Calculated properties

formula; space group; case; experiment; theory; remark; result
CdZn3; Pmm2; -1.6% uniaxial strain parallel to [010]; -; DFT-PBE; -; "density of states within about 0.2 eV of the Fermi level 0.269 states/eV per atom; mean Fermi velocity 10.94 10⁵ m/s; energy relative to the unstrained cell 1.144 meV/atom; uniaxial stress, positive in tension -1.303 GPa"
VHfTa2Ge2; Amm2; 6 GPa; -; DFT-r2SCAN; -; "lattice constant a 4.567 Å; lattice constant b 3.471 Å; lattice constant c 12.37 Å; density 12.48 g/cm³; mean distance to the nearest neighbour 2.620 Å; mean distance from the Ge site to its 12 nearest neighbours 2.847 Å"
HfGeO4; P-421m; -; -; DFT-PBE; -; static dielectric constant 25.3
Cr4CN3; Cmmm; -; -; DFT-PBE; -; magnetic moment 0.82 μB/atom
wurtzite GaP; -; +0.8% (10-10) biaxial strain; "GaP (P63mc): a = 3.839, c = 6.34 Å (nanostructure, powder X-ray diffraction); unstrained GaP (cubic -43m, F-43m): density = 4130 kg/m³"; DFT-PBE; -; "lattice constant c 6.445 Å; density 3.964 g/cm³; mean distance to the nearest neighbour 2.383 Å; shortest distance from Ga to its first shell of neighbours 2.383 Å; longest distance from Ga to its first shell of neighbours 2.407 Å; strain normal to the (10-10) plane -0.395 %"
Y3Si6N11; P4bm; +1.5% (001) biaxial strain; -; DFT-r2SCAN; -; strain normal to the (001) plane -0.525 %
H4FeO2Cl2; C2/m; +1.5% biaxial strain in the (010) plane; -; DFT-r2SCAN; -; largest spin moment on one atom 3.640 μB
TlInBi2F8; Cm; +0.5% uniaxial strain along [100]; -; HSE06@PBE; -; theoretical smallest direct gap 4.556 eV
TaWCo6; P-6m2; spins alternating (0001) planes; -; DFT-PBE; -; "density of states within about 0.2 eV of the Fermi level 0.998 states/eV per atom; largest spin moment on one atom 0.000 μB; energy relative to the ferromagnetic start 0.10 meV per Co atom"
SnAsGe2; Pmm2; -; -; DFT (LDA); -; volume 20.4 Å³/atom
w-BN; -; -; BN (hexagonal layered, P63/mmc): smallest direct gap = 6.36 eV (film, 300 K, photocurrent excitation spectroscopy); HSE03; -; theoretical smallest direct gap 9.679 eV
orthorhombic Ca2Si; -; -3% uniaxial strain parallel to [010]; -; WC; -; lowest optical phonon at the zone centre (negative if imaginary) 93.68 cm⁻¹
GaCdInO4; R3m; 7.5 GPa; -; mBJ; -; electron effective mass 0.33 m_e
In2GaN3; P3m1; -; -; DFT-HSE06; -; theoretical smallest direct gap 0.664 eV
InAl3AsBi3; Cm; -2.4% (001) biaxial strain; -; MACE-MPA-0 (machine-learned potential); -; "energy relative to the unstrained cell 6.355 meV/atom; mean in-plane stress, positive in tension -1.341 GPa"
AgInCl4; C2/m; -1.5% (100) biaxial strain; -; PBE+D3(BJ); -; "longest distance from In to its first shell of neighbours 2.598 Å; strain normal to the (100) plane 1.204 %"
ScAl3N4; Pm-3m; -; -; r2SCAN0; -; theoretical smallest direct gap 4.525 eV
MgO; -; sheet; -; DFT-HSE06; -; theoretical band gap 4.28 eV
In2Al2P3As; Amm2; -; -; DFT-PBE; -; theoretical band gap 1.29 eV
Cs2Ba2Cl5Br; Cmmm; -; -; DFT-PBEsol; doubtful; hole mass (harmonic mean over directions) 2.486 m_e
Bi2Se3; Pnma; -2% biaxial strain in the (100) plane; unstrained Bi2Se3 (Pnma): volume = 28.11 Å³/atom (diffraction); CHGNet 0.3.0+D3(BJ) (machine-learned potential); -; volume 25.9 Å³/atom
SiO2; C2/c; -1.6% uniaxial strain parallel to [001]; -; PW91; doubtful; hole mass (harmonic mean over directions) 2.748 m_e
Zn2Sn3O8; P63mc; -3% (0001) biaxial strain; -; DFT-PBEsol; -; "energy relative to the unstrained cell 23.19 meV/atom; mean in-plane stress, positive in tension -10.18 GPa"
InAu3O2; R-3m; -; -; SevenNet-0 (machine-learned potential); doubtful: it relaxed to a cell whose proportions differ from the given one's by over 8%; lowest optical phonon at the zone centre (negative if imaginary) -86.45 cm⁻¹
Pb3SnTi2O9; Cmmm; -; -; DFT-r2SCAN; -; "density 8.563 g/cm³; mean distance to the nearest neighbour 2.096 Å; lattice constant a 5.636 Å; lattice constant b 16.89 Å; lattice constant c 3.992 Å; mean distance from the Sn site to its 6 nearest neighbours 2.036 Å"
CaZrSn2Si2; Imm2; -; -; PET-MAD-S 1.6 (machine-learned potential); "doubtful: it relaxed to a cell whose proportions differ from the given one's by over 8%; without LO-TO splitting"; highest zone-center phonon 324 cm-1
Cd6Se5Te; Cm; +1.5% (010) biaxial strain; -; DFT-r2SCAN; -; "longest distance from Cd to its first shell of neighbours 2.837 Å; strain normal to the (010) plane -1.574 %"
Cr2F5; C2/c; ferromagnetically ordered; Cr2F5 (C2/c): ordered moment = 3.59 μB (for Cr, 2 K, neutron powder diffraction); DFT (LDA); -; largest spin moment on one atom 3.297 μB
Ti2SiGe3; C222; -1% (001) biaxial strain; -; DFT-PBE; doubtful: the average over energy may be far from the value at the Fermi level itself, and can even change the other way; density of states within about 0.4 eV of the Fermi level 0.354 states/eV per atom
anatase-type ZrO2; -; -; ZrO2 (phase not stated): band gap = 5.7 eV (approximate); DFT-r2SCAN; -; theoretical band gap 4.53 eV
Li2Ba2Mg2O5; P-3m1; -; -; rigid-ion Morse (force field); -; bulk modulus 96 GPa
BC2N; P2221; -; -; DFT-PBE; -; "lattice constant a 3.602 Å; lattice constant b 3.650 Å; lattice constant c 3.608 Å; density 3.420 g/cm³; mean distance to the nearest neighbour 1.555 Å; shortest distance from C to its first shell of neighbours 1.541 Å"